Calculated properties

[HSE06 hybrid DFT] InAl2GaN3Sb (P1): calculated band gap = 0.00 eV
[r2SCAN meta-GGA] TaNb2C3 (Immm), strained +4.5% in shear between [010] and [100]: density of states within about 0.2 eV of the Fermi level = 0.321 states/eV per atom, energy relative to the unstrained cell = 12.61 meV/atom, shear stress = 8.148 GPa
[SCAN] SnTa3CGe3 (Cm): calculated band gap = 0.00 eV
[rev-vdW-DF2] NbMoSe4 (P-6m2), -1.5% biaxial strain in the (0001) plane: lattice constant a = 3.326 Å, lattice constant c = 13.01 Å, density = 6.723 g/cm³, mean distance to the nearest neighbour = 2.562 Å, shortest distance from Nb to its first shell of neighbours = 2.583 Å, longest distance from Nb to its first shell of neighbours = 2.583 Å
[HSE06@PBE] LuYAl2O6 (R32): calculated band gap = 7.32 eV
[HSE06 hybrid DFT] KEuHfNbO6 (F-43m): largest spin moment on one atom = 6.882 μB
[rVV10] Sr2SnGeF8 (P4mm): volume = 15.4 Å³/atom
[PBEsol+U+D3] AuSO3 (P21/m) (remark: doubtful): hole mass (harmonic mean over directions) = 1.821 m_e
[r2SCAN+D3(BJ)] CdSn2ZnO4 (P4mm): calculated band gap = 1.24 eV
[DFT-LDA] GaAlBN3 (Cm): mean electron effective mass = 0.62 m_e
[B3LYP] GeSi3 (P3m1), under 0.5 GPa pressure: calculated smallest direct gap = 2.005 eV
[WC] HfSiC2 (P3m1), on the lattice of TiSiC2: mean electron effective mass = 0.69 m_e
[DFT (PBEsol)] AgCu2Al (R-3m), under 4.5 GPa pressure: volume = 13.1 Å³/atom
[DFT (PBEsol)] alpha-CoI2 (P-3m1) (remark: not the ground state): net magnetic moment = 0.93 μB/atom
[PBE+D2] CrFeBSb (Pmn21): density of states within about 0.2 eV of the Fermi level = 0.558 states/eV per atom, spin polarisation near the Fermi level = 7.92 %, largest spin moment on one atom = 1.954 μB
[PBE+U] KZnMnF6 (Imma): volume = 15.9 Å³/atom
[PET-OMat-S (machine-learned potential)] β-brass (CuZn) (Pm-3m): bulk modulus = 115 GPa; vs measured: bulk modulus 116.2 GPa (298 K, adiabatic)
[rSCAN] Bi3SbSe6, 2D form (remark: doubtful: it includes the strain energy of another functional's geometry): formation energy = -0.37 eV/atom
[AM05] RuPdSi4 (P4/mmm): density of states within about 0.2 eV of the Fermi level = 0.358 states/eV per atom
[r2SCAN0] CuAu-ordered AlGaAs2 (P-4m2): calculated band gap = 2.71 eV
[PET-MAD-S 1.6 (machine-learned potential)] ZrTaWC3 (P-3m1), -2.4% [1-100] uniaxial strain: volume = 11.3 Å³/atom
[DFT (PBEsol)] Ba2TiSnO6 (P4/mmm): calculated band gap = 1.86 eV
[DFT (PBE)] α-quartz SiO2, (0001) biaxial strain, ε = +1.6%: lowest optical phonon at the zone centre (negative if imaginary) = 101.8 cm⁻¹, mean electronic relative permittivity = 2.383; vs measured: unstrained SiO2 (α-quartz, P3121): electronic permittivity 2.4
[DFT-LDA] Ag3Sb (Pm-3m) (remark: doubtful): density of states within about 0.2 eV of the Fermi level = 0.295 states/eV per atom, mean Fermi velocity = 10.40 10⁵ m/s
[PET-MAD-S 1.6 (machine-learned potential)] delta′-NbN, (0001) biaxial strain, ε = +1.6%: energy relative to the unstrained cell = 10.61 meV/atom, mean in-plane stress, positive in tension = 9.699 GPa
[HSE06@PBE] AuSbSSe (R3m), at 1 GPa: calculated smallest direct gap = 2.153 eV
[r2SCAN+D3(BJ)] MgCdTe2 (P-4m2): energy relative to the R3m structure = 0.64 meV/atom
[r2SCAN meta-GGA] CoPtNiAl3 (Amm2): density of states within about 0.2 eV of the Fermi level = 0.233 states/eV per atom, spin polarisation near the Fermi level = 9.03 %, largest spin moment on one atom = 1.247 μB
[SCAN] ScH2F (P4/mmm): volume = 15.0 Å³/atom
[PBE+U] EuBrI (Pnma): formation energy = -2.17 eV/atom
[PET-OMAD-S+D3(BJ) (machine-learned potential)] K4Li2AsP (Amm2), (001) biaxial strain, ε = +3%: energy relative to the unstrained cell = 6.124 meV/atom, mean in-plane stress, positive in tension = 1.125 GPa
[DFT (PBEsol)] rutile RuO2: volume = 10.3 Å³/atom; vs measured: volume 10.46 Å³/atom (diffraction)